YHg2 in P6/mmm by MS2 => volume 23.5 Å³ per atom [experimental value: volume 23.23 Å³/atom (diffraction)]
3R-molybdenum ditelluride by rev-vdW-DF2 => volume 25.7 Å³ per atom [experimental value: MoTe2 (P63/mmc): volume 24.96 Å³/atom (diffraction)]
FrKCl₂ in No. 166 by DFT-PBEsol => volume 36.6 Å³ per atom
BaSrZnAsSb in No. 6 by MACE-MPA-0 (machine-learned potential) => volume 33.7 Å³ per atom
zinc-blende boron phosphide in No. 216, uniaxial strain ε = -2.4% along [001] by DFT (r2SCAN) => volume 11.5 Å³ per atom [experimental value: unstrained BP (F-43m): volume 11.77 Å³/atom (diffraction)]
Si2CN4 in Aea2, -2.4% uniaxial strain along [100] by GFN1-xTB (tight binding) => volume 14.2 Å³ per atom
KLaSrF₆ in No. 143 by DFT (r2SCAN) (remark: doubtful) => volume 15.2 Å³ per atom
cotunnite hafnia by r2SCAN+SOC => volume 9.9 Å³ per atom [experimental value: HfO2 (P21/c): volume 11.53 Å³/atom (diffraction)]
TiRh₅ in No. 65, uniaxial strain ε = +2% along [001] by r2SCAN+SOC => volume 14.0 Å³ per atom
Ba2SrNa in P4mm by DFT (r2SCAN) => volume 57.9 Å³ per atom
BaCaCdSb₂ in No. 36 by SevenNet-0 (machine-learned potential) => volume 34.0 Å³ per atom
Ti₂Cu in No. 139 by DFT (r2SCAN) => volume 15.2 Å³ per atom
Rb4H2ClBr in P2/m, at 6 GPa by PET-OMAD-S (machine-learned potential) => volume 24.4 Å³ per atom
InBi2O4Br in P4/mmm by hybrid DFT (HSE06) => volume 16.8 Å³ per atom
Ga₃BAs₄ in No. 115 by r2SCAN+D3(BJ) => volume 20.1 Å³ per atom
chalcopyrite cadmium germanium arsenide by SCAN => volume 25.2 Å³ per atom